When O<sub>i</sub>[0] in Ag<sub>5</sub>InF<sub>8</sub> in I-4 (28-atom cell) is calculated with DD-RSH-CAM, the calculated largest gap near E<sub>F</sub> is 3.364 eV, the calculated energy gap between occupied and unoccupied states is 3.364 eV, the total magnetization of the cell is 2 μ_B and the largest local spin magnetic moment μ<sub>spin</sub> is 1.270 μ_B.

We ran B1WC on PdPt3S4 in P42/m and found that its calculated largest gap near E<sub>F</sub> is 1.195 eV and its calculated energy gap between occupied and unoccupied states is 1.195 eV.

We ran HSE06 on O<sub>F</sub> (site 3 of 3) in Mg<sub>2</sub>AgF<sub>5</sub> in Cmcm (1 in 30) and found that its calculated largest gap near E<sub>F</sub> is 2.213 eV, its calculated energy gap between occupied and unoccupied states is 1.713 eV, its total magnetization of the cell is 1 μ_B and its largest local spin magnetic moment μ<sub>spin</sub> is 0.459 μ_B.

When Cd<sub>In</sub> in AgInHfS<sub>4</sub> in Imma (1 in 4) is calculated with r²SCAN, the calculated largest gap near E<sub>F</sub> is 1.105 eV and the calculated energy gap between occupied and unoccupied states is 0.000 eV.

When Cs2PoCl2Br4 in I4/mmm is calculated with MN12-SX, the calculated largest gap near E<sub>F</sub> is 3.629 eV and the calculated energy gap between occupied and unoccupied states is 3.629 eV.

When I<sub>Te</sub> (site 1 of 3) in Ag<sub>2</sub>SnTe<sub>3</sub> in Fdd2 (1 in 12) is calculated with LDA, the calculated largest gap near E<sub>F</sub> is 0.458 eV and the calculated energy gap between occupied and unoccupied states is 0.000 eV. As measured, undoped Ag2SnTe3 (phase not stated) has a band gap of 0.08 eV (thermal gap, transport).

When CuGaO<sub>2</sub> (copper gallium oxide) in Pna2<sub>1</sub> is calculated with GW (G₀W₀@r2SCAN), the calculated largest gap near E<sub>F</sub> is 1.009 eV and the calculated energy gap between occupied and unoccupied states is 1.009 eV. In experiments on CuGaO2 (Pna21), the optical gap is 1.47 eV (at an unstated temperature, by diffuse reflectance, on a powder).

We ran HSE06 on V<sub>Tl</sub>[0] (6-fold site) in Tl<sub>5</sub>Te<sub>2</sub>Br in I4/mcm (32-atom cell) and found that its calculated largest gap near E<sub>F</sub> is 0.680 eV and its calculated energy gap between occupied and unoccupied states is 0.000 eV.